{"compound": "Ga₃Co₄Ge", "space_group": "R3, No. 146", "system": "As replacing Ge, 1 of 4 replaced", "method": "DFT (r2SCAN)", "lattice parameter a [Å]": 6.549, "lattice parameter c [Å]": 7.870, "avg. dopant–NN distance (13 neighbors) [Å]": 2.648, "atomic volume change ΔΩ/Ω0 [%]": 0.023}
{"compound": "Zn₅MnZr₂Hf₄", "space_group": "Cm, No. 8", "method": "SevenNet-0 (machine-learned potential)", "highest phonon frequency at q = 0 for the cell used in the calculation [1/cm]": 172.9, "mixing energy relative to Zr₆MnZn₅ and Hf₆MnZn₅ in the Immm structure [meV/atom]": 0.165}
{"compound": "In₂CuAuTe₄", "space_group": "I-4, No. 82", "method": "DFT-PBEsol", "G_VRH [GPa]": 18.19, "isotropic Young's modulus in the Voigt–Reuss–Hill (VRH) scheme [GPa]": 48.73, "C11 [GPa]": 65.33, "C12 [GPa]": 43.25, "C13 [GPa]": 43.20}
{"compound": "Pb₃Yb", "space_group": "Pm-3m, No. 221", "method": "DFT-PBEsol", "mean atomic volume [Å3/atom]": 27.9, "lab value": "volume = 28.82 Å³/atom (diffraction)"}
{"compound": "Sn3Se4", "space_group": "C2/m", "method": "DFT (r2SCAN)", "E_f [eV atom⁻¹]": -0.38}
{"compound": "GaPtSi", "space_group": "P4/nmm, No. 129", "system": "neutral Si on the Ga site, 24 atoms per supercell, pure elements as reference", "method": "r2SCAN+rVV10+SOC", "formation enthalpy [eV]": 0.22}
{"compound": "HgCd₂S₂Se", "space_group": "Imm2, No. 44", "system": "(010) face, 8.4 Å slab", "method": "hybrid DFT (HSE06)", "calculated band gap Eg [eV]": 1.86}
{"compound": "PtK₂", "space_group": "Fm-3m, No. 225", "system": "(311) face, 11.3 Å slab", "method": "SCAN", "calculated min. direct gap [eV]": 0.774}
{"compound": "Ni₃Se₄O₁₀Cl₂", "space_group": "C2/m, No. 12", "system": "Bi replacing Se, 1 of 8 replaced", "method": "DFT (r2SCAN)", "remark": "not the ground state", "substitution energy E_sub [eV]": 0.37}
{"compound": "VCaB₄", "space_group": "P6/mmm, No. 191", "system": "Ti replacing vanadium, 1 of 4 replaced", "method": "TPSS", "remark": "doubtful: it includes the strain energy of another functional's geometry", "substitution energy E_sub [eV]": -0.78}
{"compound": "FeTa", "space_group": "Pm-3m, No. 221", "system": "(110) face, 6.4 Å slab", "method": "hybrid DFT (HSE06)", "DOS near EF (about ±0.2 eV) [states/eV per atom]": 0.570, "DOS spin polarization near EF [%]": -2.40, "largest atomic spin magnetic moment [μ_B]": 2.364}
{"compound": "Mg5Pd4In4", "space_group": "I4/m", "system": "(101) surface, 9.9 Å film", "method": "vdW-DF2", "remark": "doubtful: it includes the strain energy of another functional's geometry", "E_surf [J m⁻²]": 0.63}
{"compound": "Ca₄GeTeSe₄", "space_group": "I4/m, No. 87", "method": "PET-OMAD-S (machine-learned potential)", "G_VRH [GPa]": 31.03, "isotropic Young's modulus in the Voigt–Reuss–Hill (VRH) scheme [GPa]": 76.72, "highest phonon frequency at q = 0 for the cell used in the calculation [1/cm]": 211.5, "mixing energy relative to Ca₄GeSe₅ and Ca₄GeTe₅ in the I4 structure [meV/atom]": 6.943, "Hill-averaged Poisson ratio": 0.236, "polycrystalline longitudinal elastic wave velocity vl [km s⁻¹]": 4.537}
{"compound": "Zn₄AgAu₃", "space_group": "R-3m, No. 166", "method": "DFT-PBEsol", "DOS near EF (about ±0.2 eV) [states/eV per atom]": 0.238}
{"compound": "InZnLa₆", "space_group": "I4/mmm, No. 139", "method": "DFT (LDA)", "calculated band gap Eg [eV]": 0.00}
{"compound": "ZnHgS₂", "space_group": "Pna2₁, No. 33", "system": "(010) face, 4.0 Å slab", "method": "DFT (r2SCAN)", "ionisation energy [eV]": 6.23}
{"compound": "Ni2AlO4", "space_group": "I41/amd", "method": "WC", "DOS near EF (about ±0.4 eV) [states/eV per atom]": 0.582, "DOS spin polarization near EF [%]": 58.74, "largest atomic spin magnetic moment [μ_B]": 1.195}
{"compound": "ZnCa₂O₃", "space_group": "Immm, No. 71", "system": "(100) face, 9.7 Å slab", "method": "LDA+U", "conduction band minimum below the vacuum level [eV]": 2.73}
{"compound": "BiRaO₂I", "space_group": "Cmcm, No. 63", "system": "Se replacing I, 1 of 8 replaced", "method": "DFT (r2SCAN)", "substitution energy E_sub [eV]": 2.25}
{"compound": "SnGe₄Se₂Te₃", "space_group": "R3m, No. 160", "system": "(11-20) face, 4.1 Å slab", "method": "hybrid DFT (HSE06)", "conduction band minimum below the vacuum level [eV]": 3.80}
{"compound": "InSnRbCl₆", "space_group": "P312, No. 149", "system": "(11-20) face, 7.0 Å slab", "method": "DFT (r2SCAN)", "ionisation energy [eV]": 7.10}
{"compound": "CdHg2STe2", "space_group": "Imm2", "system": "(100) surface, 11.2 Å film", "method": "Stillinger-Weber (force field)", "E_surf [J m⁻²]": 0.53}
{"compound": "NbSi4C5", "space_group": "I-4m2", "system": "N substituting for C (site 2 of 3), 1 in 25", "method": "DFT (r2SCAN)", "substitution energy E_sub [eV]": -0.88}
{"compound": "CuNiNb₆", "space_group": "I4/mmm, No. 139", "method": "hybrid DFT (HSE06)", "remark": "doubtful: it includes the strain energy of another functional's geometry", "E_f [eV atom⁻¹]": 0.05}